Simulation summary

According to PBEsol, the Au-Ag-In compound AuAg$_{3}$In (R3m, No. 160) ((0001) in-plane biaxial strain of -1.5%) has a density of states within about 0.2 eV of the Fermi level of 0.272 states/eV per atom and a mean in-plane stress, positive in tension of -2.694 GPa. According to WC, the Fe-Pt-Pd-Ni compound Fe$_{2}$PtPdNi$_{4}$ (Pmmm, No. 47) has a density of states within about 0.2 eV of the Fermi level of 0.801 states/eV per atom, a spin polarisation near the Fermi level of -61.17 % and a largest spin moment on one atom of 3.003 μB. According to PBE, a sheet of TaVNb$_{2}$S$_{8}$ (tantalum vanadium niobium sulfide) (biaxially strained in plane by -1.2%) has a density of states within about 0.2 eV of the Fermi level of 0.570 states/eV per atom, a largest spin moment on one atom of 1.009 μB, an energy relative to the unstrained cell of 2.962 meV/atom and a mean in-plane stress, positive in tension of -1.177 N/m. According to WC, HfMoCN (P3m1) has a density of states within about 0.2 eV of the Fermi level of 0.686 states/eV per atom and a mean Fermi velocity of 3.153 10⁵ m/s. At the PBEsol level, the Ni-Al compound Ni$_{3}$Al$_{2}$ (P4/mmm, No. 123) ((001)-plane biaxial strain: +2.25%, cell clamped out of plane) shows a density of states within about 0.2 eV of the Fermi level of 0.714 states/eV per atom, a spin polarisation near the Fermi level of -10.85 %, an energy relative to the unstrained cell of 13.23 meV/atom and a mean in-plane stress, positive in tension of 7.723 GPa. Experimentally, Ni (Fm-3m) has an ordered moment of 0.6 μB (for Ni, reduced to saturation at 0 K). At the PBE level, Ni (nickel) shows a density of states within about 0.2 eV of the Fermi level of 1.614 states/eV per atom, a mean Fermi velocity of 2.938 10⁵ m/s, a spin polarisation near the Fermi level of -79.13 % and a largest spin moment on one atom of 0.630 μB. In the lab, La (Fm-3m) shows a C11 of 34.5 GPa (fcc, single crystal, 298 K, metastable fcc phase) and a C12 of 20.4 GPa (fcc, single crystal, 298 K, metastable fcc phase). In the lab, La (P63/mmc) shows a Young's modulus of 39 GPa (298 K). In the lab, La (dhcp, P63/mmc) shows a shear modulus of 14.9 GPa. At the optB88-vdW level, fcc lanthanum metal (Fm$\bar{3}$m, No. 225) shows a density of states within about 0.2 eV of the Fermi level of 1.778 states/eV per atom, a mean Fermi velocity of 4.402 10⁵ m/s, a shear modulus (Hill average) of 15.27 GPa, a Young's modulus (Hill average) of 38.99 GPa, an elastic constant C11 of 40.57 GPa and an elastic constant C12 of 23.28 GPa. At the WC level, TaVP$_{2}$ (tantalum vanadium phosphide) (P4/mmm, No. 123) (remark: not the ground state) shows a density of states within about 0.2 eV of the Fermi level of 0.944 states/eV per atom, a mean Fermi velocity of 3.698 10⁵ m/s, a spin polarisation near the Fermi level of 32.62 % and a largest spin moment on one atom of 0.952 μB. Experimentally, Co (Fm-3m) has a Young's modulus of 199.7 GPa (β (fcc), 298 K) and a C11 of 225 GPa (298 K). Experimentally, Co (P63/mmc) has a shear modulus of 79 GPa. According to RPBE, fcc cobalt metal has a density of states within about 0.2 eV of the Fermi level of 1.209 states/eV per atom, a mean Fermi velocity of 3.655 10⁵ m/s, a spin polarisation near the Fermi level of -74.64 %, a shear modulus (Hill average) of 92.10 GPa, a Young's modulus (Hill average) of 237.5 GPa and an elastic constant C11 of 260.4 GPa. According to r2SCAN, ordered TiSi$_{0.5}$Ge$_{0.5}$ (P2/m, No. 10) has a density of states within about 0.2 eV of the Fermi level of 0.498 states/eV per atom and a mean Fermi velocity of 3.717 10⁵ m/s. At the AM05 level, TaTi$_{3}$Si$_{3}$Ge (Pmm2, No. 25) ((001) in-plane biaxial strain of -2.4%) shows a density of states within about 0.2 eV of the Fermi level of 0.542 states/eV per atom. According to PBEsol, AuCu3-type YSn$_{3}$ has a density of states within about 0.2 eV of the Fermi level of 0.557 states/eV per atom.